First-principles data

Task: estimate the HSE12s result for a neutral Mo-site vacancy in tetragonal HfTa2MoC4 (I-4m2, #119) (32-atom supercell).
Answer: near-Fermi-level density of states (DOS, window half-width ≈ 0.4 eV) 0.241 states/eV per atom

Q: What does GGA-PBEsol give for monoclinic TiSbP3 (Pm, #6)?
A: The E_f is -0.28 eV/atom.

Task: estimate the r²SCAN result for the (110) surface of Y3Cu4Zn2 (C2/m) (7.8 Å film).
Answer: near-Fermi-level density of states (DOS, window half-width ≈ 0.2 eV) 0.801 states/eV per atom

Task: estimate the HSEsol result for Nb substituting for vanadium (site 1 of 3) in trigonal V5Mo (P-3m1, #164) (on 1 of 30 sublattice sites) (remark: doubtful: it relaxed to a cell whose proportions differ from the given one's by over 8%).
Answer: near-Fermi-level density of states (DOS, window half-width ≈ 0.4 eV) 0.881 states/eV per atom

When LuVO4 (I41/amd) is measured, the band gap is 3.87 eV (luminescence excitation spectra).
Task: estimate the r²SCAN result for zircon-type LuVO4.
Answer: calculated max. energy gap near E_F 3.323 eV and calculated electronic gap between occupied and empty levels 3.323 eV

Task: estimate the GGA-PBEsol result for a tetragonal Nb2VAu(110) slab (P4/mmm, #123) (9.1 Å thick film).
Answer: electron work function 4.47 eV

Task: estimate the r²SCAN result for a neutral Ba-site vacancy (next to 8 Ba, 3 Ge and 4 Sn) in monoclinic ordered BaSn0.5Ge0.5 (P2_1/m, #11) (32-atom supercell).
Answer: average outward breathing displacement of the defect's nearest neighbours -0.029 Å and largest displacement of a host atom 0.167 Å

Task: estimate the LDA result for the (10-10) surface of MgScNi (P-62m) (6.1 Å film) (remark: doubtful: it includes the strain energy of another functional's geometry).
Answer: surface energy 1.40 J/m2

Task: estimate the LDA result for monoclinic In3GaTeS3 (Pm, #6) (remark: doubtful: it includes the strain energy of another functional's geometry).
Answer: E_f -0.48 eV/atom

Task: estimate the GGA-PBEsol result for a (10-10) film of Ni2InGa2 (about 11 Å thick (on the ordered crystal's own axes)).
Answer: near-Fermi-level density of states (DOS, window half-width ≈ 0.2 eV) 0.462 states/eV per atom

Task: estimate the r²SCAN result for a tetragonal TaW6(101) slab (I4/mmm, #139) (9.4 Å thick film).
Answer: electron work function 4.05 eV

Q: What does HSE give for the (010) surface of Tl2PdClBr3 (Amm2) (10.1 Å film)?
A: The average nearest-neighbour interatomic distance is 2.628 Å, the separation of the film's two opposite outermost atomic planes is 10.19 Å and the shortest nearest-neighbor distance is 2.338 Å.

Q: What does LDA give for neutral Se on the Te site in triclinic CuTe2Se2 (P-1, #2) (30-atom host supercell, chemical potentials taken from the elemental phases) (remark: doubtful: it includes the strain energy of another functional's geometry)?
A: The formation energy E_f is 0.06 eV.

Task: estimate the GGA-PBEsol result for orthorhombic Mn2AlGaGe2 (Imma, #74).
Answer: cell volume per atom 14.4 Å3/atom

Q: What does r²SCAN give for rhombohedral ordered BaSi1.25Ge0.75 (R3, #146)?
A: The cell volume per atom is 26.3 Å3/atom.

Task: estimate the r²SCAN result for a neutral Ta vacancy (site 2 of 2) in VTaNbC3 (P3m1) (48-atom cell).
Answer: near-Fermi-level density of states (DOS, window half-width ≈ 0.4 eV) 0.358 states/eV per atom

Task: estimate the r²SCAN+rVV10 result for Si substituting for Ga in In2GaAs2Sb (P-3m1) (1 in 4) (remark: doubtful: it includes the strain energy of another functional's geometry).
Answer: substitutional energy 0.60 eV

Q: What does HSE give for rhombohedral Cr3Fe (R-3m, #166)?
A: The near-Fermi-level density of states (DOS, window half-width ≈ 0.2 eV) is 0.445 states/eV per atom, the near-E_F spin polarization is 18.61 % and the maximum spin magnetic moment on a single atom is 3.027 μ_B.

Q: What does BLYP+U give for the (001) surface of NdP (Fm-3m) (8.7 Å film) (remark: doubtful: it includes the strain energy of another functional's geometry)?
A: The surface energy is 1.66 J/m2.

In the lab, NaO (P-62m) shows a volume of 12.48 Å³/atom (diffraction).
Q: What does r²SCAN50 give for hexagonal NaO (P-6m2, #187)?
A: The cell volume per atom is 12.1 Å3/atom.

Q: What does r²SCAN+SOC give for monoclinic Y4GeBiTe2 (P2/m, #10)?
A: The E_f is -1.41 eV/atom.

Task: estimate the r²SCAN+D3(BJ)-ATM result for a trigonal Zr3VIn2C2(11-20) slab (P3m1, #156) (6.5 Å thick film).
Answer: electron work function 3.29 eV

Task: estimate the GGA-PBEsol result for a neutral O vacancy (site 1 of 3) in Ni2P2O7 (C2/m) (33-atom cell, from the pure elements) (remark: not the ground state).
Answer: formation energy E_f 3.36 eV

Q: What does GGA-PBEsol give for the (100) surface of TiB (Cmcm) (6.5 Å film)?
A: The surface energy is 3.51 J/m2.

Task: estimate the r²SCAN result for an orthorhombic Ag2SbTe2Se(110) slab (Cmc2_1, #36) (12.4 Å thick film).
Answer: surface energy 0.21 J/m2

Q: What does BEEF-vdW give for Ru substituting for Al in tialite (Al2TiO5) (on 1 of 12 sublattice sites) (remark: doubtful: it includes the strain energy of another functional's geometry)?
A: The substitutional energy is 6.77 eV.

Task: estimate the GGA-PBEsol result for a neutral B-site vacancy in monoclinic Ba2CaPt7B2 (C2/m, #12) (36-atom supercell).
Answer: near-Fermi-level density of states (DOS, window half-width ≈ 0.4 eV) 0.320 states/eV per atom

Task: estimate the GGA-PBEsol result for Pd3Ni7 (C2/m).
Answer: magnetic moment per atom 0.57 μ_B/atom

Q: What does PBE0 give for Mo substituting for Al (next to 3 C) in rhombohedral Al6C3N2 (R-3m, #166) (on 1 of 18 sublattice sites) (remark: doubtful: the k-mesh, or the interpolation on it, may be too coarse)?
A: The calculated max. energy gap near E_F is 1.142 eV and the net magnetic moment of the simulation cell (spin only) is 1 μ_B.

Task: estimate the vdW-DF3-opt1 result for hexagonal HfZrPd4In2 (P-6m2, #187).
Answer: near-Fermi-level density of states (DOS, window half-width ≈ 0.4 eV) 0.612 states/eV per atom

Task: estimate the r²SCAN result for a neutral Zn-site vacancy (next to 8 Ag and 6 Zn) in tetragonal RhAg3Zn4 (P4/mmm, #123) (32-atom host supercell, chemical potentials taken from the elemental phases).
Answer: formation energy E_f 0.57 eV

Task: estimate the r²SCAN result for Ni4TiSi3 (Cmm2).
Answer: near-Fermi-level density of states (DOS, window half-width ≈ 0.4 eV) 0.451 states/eV per atom